KGd(CO3)F2 (Fddd): calculated and measured properties

### Volume
| source | value | notes |
|---|---|---|
| r²SCAN | 13.31 Å³/atom | calculated |
| experiment | 13.38 Å³/atom | diffraction |